Computed values

r2SCAN gives Cs$_2$AgBiI$_6$ (cesium silver bismuth iodide) in P4/mmm a V/N of 46 Å^3/atom.

PBE predicts that CdZn$_5$S$_6$ in Cm (+0.8% biaxial strain in the (100) plane) has a V/N of 21 Å^3/atom.

WC gives Al$_2$NP in P3m1 a V/N of 15 Å^3/atom.

PET-OMAD-S+D3(BJ) (machine-learned potential) predicts that Li$_2$SbBiO$_6$ in R3 has a V/N of 11 Å^3/atom.

PBE gives Sr$_2$HfSnO$_6$ in P4/mmm (at 16 GPa) a V/N of 13 Å^3/atom.

PET-OMat-S (machine-learned potential) predicts that PtPd2NiSi4 in Pm has a V/N of 14 Å^3/atom.

PBEsol gives C40 titanium disilicide in P6$_2$22 a V/N of 14 Å^3/atom. As measured, TiSi2 (Fddd) has a volume of 14.14 Å³/atom (diffraction).

PBEsol predicts that Bi2RuFeO6 in R3 (remark: doubtful) has a V/N of 12 Å^3/atom.

PBE gives AsAl$_2$BN$_4$ in Pm a V/N of 10 Å^3/atom.

PBEsol gives CaZrSi$_2$ in Amm2 (+1% biaxial strain in the (001) plane) a V/N of 20 Å^3/atom.

SevenNet-l3i5+D3(BJ) (machine-learned potential) predicts that Ba$_2$AlTaO$_6$ (barium aluminum tantalate) in P4/mmm has a V/N of 13 Å^3/atom.

PET-OMat-S+D3(BJ) (machine-learned potential) predicts that SnPt$_2$S$_6$ in P$\bar{3}$m1 (-2% biaxial strain in the (0001) plane) has a V/N of 19 Å^3/atom.